DFT results

NaNO2 (Imm2), +0.5% biaxial strain in the (010) plane; MACE-MPA-0 (machine-learned potential); mean atomic volume 14.1 Å^3/atom; vs experimental value: unstrained NaNO2 (Imm2): volume 13.00 Å³/atom (30 K, diffraction)
GaSb (gallium antimonide); PBE+SOC; mean atomic volume 30.0 Å^3/atom
Ag (silver), (001)-plane biaxial strain: +1.5%; SCC-DFTB (tight binding); mean atomic volume 19.3 Å^3/atom; vs experimental value: unstrained Ag (Fm-3m): volume 16.87 Å³/atom (diffraction)
Be (P63/mmc), +0.75% biaxial strain in the (10-10) plane; MACE-MPA-0 (machine-learned potential); mean atomic volume 7.8 Å^3/atom; vs experimental value: unstrained Be (P63/mmc): volume 8.11 Å³/atom (diffraction)
C1 N2 Zr3 (I4/mmm, no. 139); rev-vdW-DF2; mean atomic volume 12.3 Å^3/atom
cubic antiperovskite Sr$_{3}$NSb, at a pressure of 3 GPa; rev-vdW-DF2; mean atomic volume 26.6 Å^3/atom
ZnO (zinc oxide); revPBE; mean atomic volume 12.7 Å^3/atom; vs experimental value: volume 11.90 Å³/atom (298 K, diffraction)
SrPd$_{2}$Si$_{2}$ (strontium palladium silicide) (I4/mmm, no. 139); PET-OMAD-S (machine-learned potential); mean atomic volume 18.1 Å^3/atom
YCo$_{2}$Si$_{2}$ (yttrium cobalt silicide) (I4/mmm, no. 139); DFT (PBEsol); mean atomic volume 14.2 Å^3/atom
S1 Se1 Zn2 (P-4m2, no. 115), (001)-plane biaxial strain: +1.5%; DFT-LDA; mean atomic volume 20.4 Å^3/atom
YPS4 (I-4); PET-MAD-S 1.6 (machine-learned potential); mean atomic volume 24.3 Å^3/atom; vs experimental value: YPS4 (I41/acd): volume 22.47 Å³/atom (diffraction)
rock-salt cesium hydride (Fm-3m, no. 225); DFT (PBEsol); mean atomic volume 30.7 Å^3/atom; vs experimental value: volume 32.40 Å³/atom (diffraction)
sphalerite (zinc sulfide), (001)-plane biaxial strain: -3%; DFT (PBEsol); mean atomic volume 18.7 Å^3/atom; vs experimental value: unstrained ZnS (F-43m): volume 19.09 Å³/atom (diffraction)
hexagonal close-packed rhenium, (10-10)-plane biaxial strain: +1.5%; EAM (force field); mean atomic volume 15.0 Å^3/atom; vs experimental value: unstrained Re (P63/mmc): volume 14.71 Å³/atom (diffraction)
Mg-Tl-Ag compound Mg$_{4}$Tl$_{3}$Ag (Im-3m, no. 229); PET-OMAD-S (machine-learned potential); mean atomic volume 22.0 Å^3/atom
body-centered tetragonal indium, (001)-plane biaxial strain: +0.5%; DFT (PBEsol); mean atomic volume 25.7 Å^3/atom; vs experimental value: unstrained In (I4/mmm): volume 26.02 Å³/atom (diffraction)